With PBE, we obtain for neutral F at an interstitial site (F_i) in AlGa2P3 [P3m1] (24-atom supercell) a maximum host-atom displacement of 0.185 Å.
With PBE0@PBE, we obtain for a substitutional Ga impurity at the Bi site (GaBi) (site 2 of 4) in a sheet of Bi4SSe5 (substitution level 1/8) a conduction band minimum below the vacuum level of 4.4 eV.
Calculations on a sheet of CrSiTe3 with rSCAN yield a largest single-site spin moment (m_max) of 3.319 Bohr magnetons.
Calculations on NiFe [P-6m2] with EAM (force field) yield a cell volume per atom of 11 Å³/atom. Experimentally, NiFe (P4/mmm) has a volume of 11.49 Å³/atom (diffraction).